Computed values

Q: What does DFT (r2SCAN) give for CaAu2Zn10 (Fmmm)?
A: The distance between nearest zinc atoms is 2.54 Å, the nearest-neighbour bond length d(Au–Zn) is 2.65 Å and the nearest-neighbour bond length d(Ca–Zn) is 3.16 Å.

Q: What does r2SCAN+rVV10 shifted to the HSE06 gap give for PdGeO4 (C2/m)?
A: The zero-frequency electronic refractive index is 2.40, the clamped-ion dielectric permittivity ε(∞) is 5.78, the RI at 589 nm is 2.54, the long-wavelength birefringence is 0.521, the birefringence at 589 nm is 0.608 and the Abbe number is 13.

Q: What does DFT (r2SCAN) give for Ba2ZnMoO6 (Fm-3m)?
A: The B/G is 2.24, the longitudinal sound velocity vL is 5.83 km s⁻¹, the transverse wave speed cT is 3.08 km s⁻¹, the average speed of sound is 3.45 km s⁻¹, the Debye characteristic temperature is 433 K and the minimum phonon thermal conductivity is 1.2 W m⁻¹ K⁻¹.

Q: What does DFT (r2SCAN) give for the 151Eu Mössbauer spectrum of Eu3AuO6 (P-1)?
A: The average isomer shift relative to EuF3 is 1.3 mm/s.

Q: What does DFT (r2SCAN) give for SrCu2Au4 (I4/mmm)?
A: The mean Bader effective charge QB of Sr is 1.44 e, the mean Bader effective charge QB of Cu is 0.27 e and the mean Bader effective charge QB of Au is -0.49 e.

Q: What does DFT (r2SCAN) give for SrNiAs (P63/mmc)?
A: The calculated energy band gap is 0.00 eV.

Task: estimate the DFT (r2SCAN) result for Pd3Bi (I4/mmm).
Answer: mean Bader effective charge QB of Pd -0.21 e and mean Bader effective charge QB of Bi 0.63 e

Task: estimate the DFT (r2SCAN) result for K3Cd16 (P4/nnc).
Answer: volume per atom 25.6 Å³ per atom

Q: What does hybrid DFT (HSE06) give for FrCuUTe3 (Cmcm)?
A: The calculated direct gap Eg^dir is 1.76 eV.

Task: estimate the hybrid DFT (HSE06) result for Ca3AlP3 (Pnma).
Answer: calculated energy band gap 1.56 eV

Q: What does r2SCAN+U+rVV10 give for KCaCrCl6 (P-31c)?
A: The modulus of the calcium nuclear quadrupole coupling e²Qq/h is 1.42 MHz, the highest Ca NQR frequency is 0.305 MHz, the principal component of the electric field gradient at the chromium site is -0.138 ×10²¹ V/m², the EFG asymmetry (Cr) is 0.00, the modulus of the chromium nuclear quadrupole coupling e²Qq/h is 0.501 MHz and the highest Cr NQR frequency is 0.251 MHz.

Task: estimate the r2SCAN+rVV10 result for C6H8ClNO2 (P-1).
Answer: average electron effective mass 6.30 m_0

As measured, LuFeO3 (P63cm) has an ordered moment of 2.84 μB (for Fe, at 6 K, by neutron diffraction, on a bulk sol-gel sample).
Q: What does r2SCAN+U give for LuFeO3 orthoferrite?
A: The max. atomic-sphere spin moment ms is 3.93 μB, the average spin splitting in the highest 1 eV of occupied states is 0.024 eV, the average spin splitting in the lowest 1 eV of unoccupied states is 0.006 eV and the energy difference E_non-AM − EAM between the most stable non-altermagnetic and altermagnetic orders is 26 meV per magnetic atom.

Task: estimate the DFT (r2SCAN) result for Ba12Ir2Au5 (C2/m).
Answer: average Bader volume of Ba 37.7 Å3, average Bader volume of Ir 40.1 Å3 and average Bader volume of Au 54.0 Å3

Q: What does r2SCAN+rVV10 give for Cs5AtBr4 (Immm)?
A: The formation energy is -1.92 eV per atom.

Task: estimate the DFT (r2SCAN) result for YPd3Al2 (P63/mmc).
Answer: width of the hyperbolic region 0.00 eV and mean ε2 over 800–2500 nm (interband only, no Drude term) 34

Q: What does DFT (r2SCAN) give for CaFe3Si2 (P6/mmm)?
A: The mean Bader effective charge QB of Ca is 1.34 e, the mean Bader effective charge QB of Fe is -0.13 e and the mean Bader effective charge QB of Si is -0.48 e.

Task: estimate the DFT (r2SCAN) result for La2Sc2Si2C (I4/mmm).
Answer: per-atom electron population of the occupied La(5d) states 2.0, per-atom electron population of the occupied La(4f) states 0.1, mean energy of the filled lanthanum 4f states measured from the Fermi level -1.58 eV, per-atom electron population of the occupied Sc(3d) states 1.7, per-atom electron population of the occupied Si(3p) states 3.2 and mean energy of the filled silicon 3p states measured from the Fermi level -1.71 eV

Task: estimate the DFT (r2SCAN) result for Cs3Ac(PO4)2 (P21/m).
Answer: mean Bader effective charge QB of Cs 0.87 e, mean Bader effective charge QB of Ac 2.41 e, mean Bader effective charge QB of P 3.84 e and mean Bader effective charge QB of O -1.59 e

Q: What does DFT (r2SCAN) give for BaNd2O4 (Pnma)?
A: The mean Bader effective charge QB of Ba is 1.52 e, the mean Bader effective charge QB of Nd is 2.14 e and the mean Bader effective charge QB of O is -1.45 e.

Q: What does r2SCAN+U give for V4O5(PO4)2 (P1)?
A: The electron density-of-states effective mass is 5.4 m_0, the conduction band effective density of states Nc at 300 K is 3.1e+20 cm⁻³, the energy offset of the next same-spin conduction band is 0.28 eV, the opposite-spin CB edge relative to the overall CB minimum is 0.88 eV, the effective mass of a hole (m*h) is 9.7 m_0 and the m*_DOS,h is 6.0 m_0.

Q: What does DFT (r2SCAN) give for Zr4Bi3 (I-43d)?
A: The mean Bader effective charge QB of Zr is 1.08 e and the mean Bader effective charge QB of Bi is -1.44 e.

Q: What does DFT (r2SCAN) give for CaAgGa2Al (I-4m2)?
A: The Re εr at 633 nm wavelength is 4.5 and the imaginary permittivity ε″ at 633 nm is 20.

Q: What does DFT (r2SCAN) give for Y2Ag4Zn3 (Fmmm) (remark: elastically unstable)?
A: The density ρ is 8.01 g/cc.